Calculated properties

Calculations on ZrTiSiGe in Pm (+1.6% uniaxial strain along [010], other dimensions held) with PBEsol yield a DOS within ~0.4 eV of EF of 0.417 states/eV per atom, an E(ε) − E(0) of 3.054 meV/atom and a σ_uniaxial (tensile > 0) of 3.655 GPa.
Calculations on Be5S4Se in I-4m2 with PBEsol yield a minimum optical phonon frequency ω_min at the Γ point (imaginary modes negative) of 115.2 cm⁻¹.
With PBE, we obtain for cubic BaTiO3 in Pm-3m (at 3 GPa) (remark: doubtful) a hole conductivity effective mass (directional harmonic mean) of 1.153 mₑ.
With PBE, we obtain for CuW₃ in P2/m, monoclinic a ΔHf of 0.30 eV per atom.
Calculations on Ge₆SiSn in Cm, monoclinic (biaxial ε∥ = +1.5%, (001) plane) with PBEsol yield a mean atomic volume of 24.4 A^3/atom.
Calculations on CdGeTe₄Tl₂ in I4̄2m, tetragonal (+1% strain applied along the [001] axis) with PET-MAD-S 1.6 (machine-learned potential) yield a minimum optical phonon frequency ω_min at the Γ point (imaginary modes negative) of 21.33 cm⁻¹.
With LDA, we obtain for alpha-zirconium (external pressure of 4 GPa) a mean atomic volume of 21.0 A^3/atom. As measured, Zr (P63/mmc) at ambient pressure has a volume of 23.28 Å³/atom (diffraction).
Calculations on Li2HfTeO6 in R3 with PBEsol yield a mean atomic volume of 10.6 A^3/atom.
With vdW-DF-cx, we obtain for Si3C2Ge in Cm a DOS within ~0.4 eV of EF of 0.136 states/eV per atom.
Calculations on xenotime YPO4 in I41/amd (+6.75% shear strain between [100] and [001]) with LDA yield a minimum optical phonon frequency ω_min at the Γ point (imaginary modes negative) of 78.15 cm⁻¹.
Calculations on AlO₄Ti₂ in Fd3̄m, cubic (external pressure of 9 GPa) with PBEsol yield a mean atomic volume of 9.7 A^3/atom.
Calculations on Hg₅SSe₃Te in Imm2, orthorhombic with Stillinger-Weber (force field) yield a minimum optical phonon frequency ω_min at the Γ point (imaginary modes negative) of 33.74 cm⁻¹.
Calculations on GeSeSnTe in P4mm, tetragonal (+1.5% strain applied along the [100] axis) with SevenNet-l3i5 (machine-learned potential) yield a mean atomic volume of 29.2 A^3/atom.
With LDA, we obtain for ZrMn6Al3As3 in P-6m2 a DOS within ~0.4 eV of EF of 0.802 states/eV per atom, a spin polarisation near the Fermi level of 20.76 % and a largest local magnetic moment (spin contribution) of 1.753 Bohr magnetons.
Calculations on Ru2FeSn in Fm-3m with PBEsol yield a bulk modulus of 224 GPa.
Calculations on an atomically thin sheet of germanous oxide with rev-vdW-DF2 (remark: doubtful: it relaxed to a cell whose proportions differ from the given one's by over 8%) yield a hole conductivity effective mass (directional harmonic mean) of 2.794 mₑ.
Calculations on CdHgTe₂ in P3m1, trigonal (biaxial ε∥ = +1.5%, (0001) plane) with PBEsol yield a lattice parameter a of 4.665 angstrom, a c lattice constant of 7.446 angstrom, a mass per unit volume of 6.723 g/cm3, an avg. NN distance rNN of 2.832 angstrom, a minimum distance from Cd to its nearest neighbors of 2.829 angstrom and a distance from cadmium to the furthest atom in its first coordination sphere of 2.834 angstrom.
Calculations on Ge4SSe3 in Pm (-0.5% biaxial strain in the (001) plane) with WC yield a calculated energy band gap of 0.61 eV. When GeS0.25Se0.75 (alloy, Pnma) is measured, the band gap is 1.27 eV (nanostructure, diffuse reflectance).
With PBEsol, we obtain for Ga₂InN₄Y in I4̄m2, tetragonal a mean atomic volume of 11.6 A^3/atom.
With HSE06@PBE, we obtain for MgO in Fm-3m (+1.6% biaxial strain in the (111) plane) a calculated minimum direct energy gap of 5.875 eV. In the lab, unstrained MgO (magnesia, Fm-3m) shows a band gap of 7.8 eV.
With BLYP, we obtain for AgLaO₂ in P6₃/mmc, hexagonal (external pressure of 20 GPa) a static dielectric constant κ of 9.6.
With PBEsol, we obtain for BaCrSb₂ in I4/mmm, tetragonal (-1.5% strain applied along the [001] axis) a calculated energy band gap of 0.00 eV.
With PBEsol, we obtain for AlW2Mo3 in Pm (-1% biaxial strain in the (100) plane) a calculated energy band gap of 0.00 eV.
Calculations on PdSe2 in Pa-3 (-0.5% biaxial strain in the (111) plane) with MACE-MPA-0 (machine-learned potential) yield a mean atomic volume of 20.3 A^3/atom. In experiments on unstrained PdSe2 (Pbca), the volume is 21.20 Å³/atom (diffraction).